How well do first-principles methods describe C5H7N9 (Pc)?

### Volume
| source | value | notes |
|---|---|---|
| r2SCAN+rVV10 | 9.91 Å³/atom | calculated |
| lab | 10.54 Å³/atom | 200 K, diffraction |